When TiCu5 (F-43m, cubic) (under uniaxial strain of +1% in the [110] direction) is calculated with PET-OMAD-S (machine-learned potential), the volume is 12.4 Å³/atom.
We ran rev-vdW-DF2 on BiS2 (C2/m, monoclinic) (under uniaxial strain of +1.6% in the [001] direction) and found that its volume is 24.2 Å³/atom.
When Ge6Se5Te (C2/m) (-3% biaxial strain in the (010) plane) is calculated with MACE-MPA-0 (machine-learned potential), the volume is 22.8 Å³/atom.
When vacancy-ordered double perovskite Cs2SnBr6 is calculated with PET-MAD-S 1.6 (machine-learned potential), the volume is 36.4 Å³/atom.
When NbIr2Al6 (Fmmm, orthorhombic) is calculated with MACE-MPA-0 (machine-learned potential), the volume is 14.7 Å³/atom.
When C40 VSi2 (P6222, hexagonal) (under uniaxial strain of -1% in the [0001] direction) is calculated with PBEsol, the volume is 12.4 Å³/atom. When unstrained VSi2 (P6422) is measured, the volume is 12.82 Å³/atom (diffraction).
We ran EAM (force field) on TiAlMo5 (Fmm2, orthorhombic) (at p = 1.5 GPa) and found that its volume is 16.1 Å³/atom.
When HZnOF (Pmn21, orthorhombic) is calculated with SevenNet-0 (machine-learned potential), the volume is 9.5 Å³/atom. Experimentally, HZnOF (Pnma) has a volume of 9.38 Å³/atom (diffraction).
When CaZrWO6 (P312, trigonal) is calculated with PET-OMat-S (machine-learned potential), the volume is 14.0 Å³/atom.
When VRh (Pmma, orthorhombic) is calculated with r2SCAN, the volume is 13.4 Å³/atom. Experiment gives VRh (P4/mmm) a volume of 13.58 Å³/atom (diffraction).
We ran SOGGA on CdRhTe (F-43m, cubic) and found that its volume is 20.7 Å³/atom.
We ran AM05 on BaAuP (I-4m2, tetragonal) and found that its volume is 25.0 Å³/atom.
When InAl2P2As (P3m1) is calculated with r2SCAN, the volume is 22.9 Å³/atom.
When Fe3CoPd2Ni6 (P4mm, tetragonal) ((110) in-plane biaxial strain of +0.5%) is calculated with PBEsol, the volume is 11.5 Å³/atom.
We ran PET-OMat-S (machine-learned potential) on Mo4AlGeC2 (P-6m2, hexagonal) ((10-10) in-plane biaxial strain of -2.4%) and found that its volume is 13.1 Å³/atom.
We ran r2SCAN on Cs2AuBi (Cmcm, orthorhombic) ((100) in-plane biaxial strain of -3%) and found that its volume is 42.8 Å³/atom.
When Cd3CaO4 (Cmmm) is calculated with PBEsol, the volume is 13.1 Å³/atom.
We ran r2SCAN on ordered K0.5Li1.5S (R-3m, rhombohedral) and found that its volume is 18.5 Å³/atom.
When WFe2Ni (P4/mmm, tetragonal) ((001) in-plane biaxial strain of -1.6%) is calculated with PET-OMat-S (machine-learned potential), the volume is 11.6 Å³/atom.
We ran PBEsol on Ge3Si3N8 (R3) (+3% uniaxial strain along [0001]) and found that its volume is 10.7 Å³/atom.
We ran r2SCAN on GaB4P4Sb (Imm2, orthorhombic) and found that its volume is 14.4 Å³/atom.
When C10H6Cl2N2O4 (P-1, triclinic) ((001) in-plane biaxial strain of -1%) is calculated with rVV10, the volume is 11.4 Å³/atom. Measurements on unstrained C10H6Cl2N2O4 (P-1) find a volume of 12.18 Å³/atom (230 K, diffraction).
When MnAlSi (Pnma, orthorhombic) is calculated with r2SCAN, the volume is 11.8 Å³/atom.
When FeCo2Ga (Fm-3m) (-1.6% biaxial strain in the (001) plane) is calculated with PET-OMat-S (machine-learned potential), the volume is 11.6 Å³/atom. In the lab, unstrained FeCo2Ga (Fm-3m) shows a volume of 11.80 Å³/atom (diffraction).
When WS3 (P-421m, tetragonal) is calculated with PET-OMAD-S (machine-learned potential), the volume is 25.0 Å³/atom.
We ran PBEsol on MgCo6GaC2 (Fm-3m) and found that its volume is 10.2 Å³/atom.
We ran PBEsol on TaTiWMo5 (I4mm) and found that its volume is 15.6 Å³/atom.
When C14H20CuF12N2O2 (P2/c, monoclinic) is calculated with r²SCAN+D3(BJ)-ATM, the volume is 9.7 Å³/atom. Measurements on C14H20CuF12N2O2 (P2/c) find a volume of 10.31 Å³/atom (295 K, diffraction).
When Cd6S2Se3Te (Cm, monoclinic) ((001) in-plane biaxial strain of -1.6%) is calculated with r2SCAN, the volume is 28.3 Å³/atom.
When Co6HfGe4 (P-6m2, hexagonal) is calculated with PET-OMat-S (machine-learned potential), the volume is 13.0 Å³/atom.
When Nb3NiO8 (Cm, monoclinic) is calculated with PBEsol, the volume is 12.9 Å³/atom.
We ran rev-vdW-DF2 on 1T-HfSe2 and found that its volume is 24.8 Å³/atom.